{"compound": "Ti2SbTe2", "space_group": "#166", "system": "2D form, N = 3 layers", "method": "mBEEF", "density of states within about 0.2 eV of the Fermi level [states/eV per atom]": 0.571}
{"compound": "NaRuPb2O6", "space_group": "P21/c", "system": "(001) surface, 12.1 Å film", "method": "HSE06", "remark": "doubtful: it includes the strain energy of another functional's geometry", "surface energy [J/m²]": 0.46}
{"compound": "VMoRu", "space_group": "#129", "method": "r2SCAN", "lattice constant a [Å]": 3.031, "lattice constant c [Å]": 9.277, "density [g/cm³]": 9.665, "mean distance to the nearest neighbour [Å]": 2.556, "shortest distance between two atoms [Å]": 2.514}
{"compound": "RuSn2", "space_group": "#140", "system": "point defect In_Sn, sublattice concentration 1/16", "method": "PBEsol", "density of states within about 0.4 eV of the Fermi level [states/eV per atom]": 0.685}
{"compound": "YNi4In", "space_group": "#216", "system": "point defect V_In×, 24-atom supercell", "method": "r²SCAN+rVV10", "density of states within about 0.4 eV of the Fermi level [states/eV per atom]": 0.780}
{"compound": "Ca2Ni4ZnP3", "space_group": "#115", "system": "point defect P_Ni× (site 1 of 3), 30-atom cell, μi = μi(pure element)", "method": "LDA", "remark": "doubtful: it includes the strain energy of another functional's geometry", "formation energy [eV]": 1.55}
{"compound": "Sr4Sb2N", "system": "film, in (100) orientation,, thickness ≈ 10 Å, indices referred to the ordered cell, P substituted for the outermost Sb", "method": "AM05", "remark": "doubtful", "work function [eV]": 2.17}
{"compound": "ordered Hf0.5Ti0.5Te0.5SSe0.5", "space_group": "#1", "method": "LDA", "remark": "doubtful: it includes the strain energy of another functional's geometry", "formation energy [eV per atom]": -1.32}
{"compound": "TiRh", "space_group": "P4/mmm", "method": "r2SCAN", "volume [Å³ per atom]": 14.8, "expt.": "volume = 14.60 Å³/atom (diffraction)"}
{"compound": "PbHfO3", "space_group": "R3m", "system": "neutral Pb vacancy, 35-atom cell, from the pure elements", "method": "LDA", "remark": "doubtful: it includes the strain energy of another functional's geometry", "formation energy [eV]": 5.08}
{"compound": "hcp Ti", "system": "point defect Co_Ti, sublattice concentration 1/36", "method": "BEEF-vdW", "substitution energy [eV]": 0.35}
{"compound": "TaV5W4", "space_group": "#123", "system": "(110) surface plane, 8.7-Å-thick slab", "method": "r2SCAN", "mean distance to the nearest neighbour [Å]": 2.581, "distance between the film's outermost nuclei [Å]": 6.428, "shortest distance between two atoms [Å]": 2.529}
{"compound": "LaPtGe3", "space_group": "#107", "system": "(100) surface plane, 9.0-Å-thick slab", "method": "HISS", "remark": "doubtful: it includes the strain energy of another functional's geometry", "surface energy [J/m²]": 0.86}
{"compound": "Rb2AgAuH6", "space_group": "#139", "system": "point defect V_Rb×, 40-atom cell, μi = μi(pure element)", "method": "LDA", "remark": "doubtful: it includes the strain energy of another functional's geometry", "formation energy [eV]": 3.51}
{"compound": "Ti2Al3", "space_group": "#139", "method": "PET-OMAD-S (machine-learned potential)", "bulk modulus [GPa]": 91}
{"compound": "RhCu5Al6", "space_group": "Cmmm", "system": "(010) surface, 18.9 Å film", "method": "r2SCAN", "surface energy [J/m²]": 1.22}
{"compound": "BaSr2Pd2", "space_group": "#36", "system": "(100) surface plane, 6.7-Å-thick slab", "method": "PBEsol", "work function [eV]": 2.57}
{"compound": "CdCrF6", "space_group": "#148", "system": "point defect Cr_Cd×, 32-atom cell, μi = μi(pure element)", "method": "r²SCAN+rVV10", "formation energy [eV]": -3.11}
{"compound": "VWRhPt", "space_group": "#47", "system": "point defect Cu_Pt, sublattice concentration 1/8", "method": "PBEsol", "substitution energy [eV]": 1.55}
{"compound": "Co7NiCu4", "space_group": "#156", "method": "MACE-MPA-0 (machine-learned potential)", "shear modulus (Hill average) [GPa]": 70.76, "Young's modulus (Hill average) [GPa]": 186.2, "elastic constant C11 [GPa]": 282.4, "elastic constant C12 [GPa]": 143.2, "elastic constant C13 [GPa]": 86.74, "elastic constant C33 [GPa]": 316.3}
{"compound": "Pb4SnS3Se2", "space_group": "#44", "system": "point defect Ag_Pb (site 4 of 4), sublattice concentration 1/12", "method": "LDA", "calculated gap between filled and empty levels [eV]": 0.000}
{"compound": "CaAg2Ge2", "space_group": "#139", "system": "point defect V_Ag×, 25-atom supercell", "method": "PBEsol", "density of states within about 0.4 eV of the Fermi level [states/eV per atom]": 0.374}
{"compound": "Mo3S3Se2Te", "space_group": "P3m1", "system": "neutral Te interstitial, 36-atom cell, from the pure elements", "method": "HSE06+D3(BJ)", "remark": "doubtful: it includes the strain energy of another functional's geometry", "formation energy [eV]": 1.93}
{"compound": "ordered Hf0.75Zr2.25O", "space_group": "#155", "system": "point defect F_O (next to 3 Hf and 3 Zr), sublattice concentration 1/8", "method": "r2SCAN", "density of states within about 0.4 eV of the Fermi level [states/eV per atom]": 0.550}
{"compound": "Sc2CF2", "space_group": "#164", "system": "2D form, 1-layer slab", "method": "r²SCAN+rVV10", "remark": "doubtful: it includes the strain energy of another functional's geometry", "formation energy [eV per atom]": -2.70}
{"compound": "La2AgSi", "space_group": "#11", "method": "PET-MAD-S 1.6 (machine-learned potential)", "remark": "without LO-TO splitting", "highest zone-center phonon [cm⁻¹]": 200}
{"compound": "Pd5Sn", "space_group": "R32", "system": "(10-10) surface, 6.9 Å film", "method": "PBEsol", "remark": "doubtful", "density of states within about 0.2 eV of the Fermi level [states/eV per atom]": 1.102}
{"compound": "D022 NbAl3", "space_group": "I4/mmm", "system": "Bi substituting for Nb, 1 in 9", "method": "PBEsol", "substitution energy [eV]": 5.34}
{"compound": "stishovite (SiO2)", "space_group": "#136", "system": "(001) surface plane, 9.4-Å-thick slab", "method": "LDA", "ionization energy [eV]": 6.84, "expt.": "SiO2 (amorphous): ionisation energy = 9.4 eV"}
{"compound": "Co3RhPt2Al8", "space_group": "Cm", "method": "TM", "density of states within about 0.4 eV of the Fermi level [states/eV per atom]": 0.399}
{"compound": "YZr2Zn", "space_group": "#99", "system": "(110) surface plane, 9.3-Å-thick slab", "method": "HSE06", "remark": "doubtful: it includes the strain energy of another functional's geometry", "surface energy [J/m²]": 1.30}
{"compound": "CaZnTeO5", "space_group": "#15", "system": "(010) surface plane, 9.2-Å-thick slab", "method": "HISS+SOC", "electron affinity [eV]": 3.54}